{"compound": "BAl3P2As2", "space_group": "Cmm2", "method": "vdW-DF-cx", "mean atomic volume [Å3/atom]": 19.7}
{"compound": "Heusler MnCo2Si", "system": "biaxially strained by +0.8% in the (001) plane", "observed": "unstrained MnCo2Si (Fm-3m): volume = 11.09 Å³/atom (diffraction)", "method": "PBEsol", "mean atomic volume [Å3/atom]": 10.8}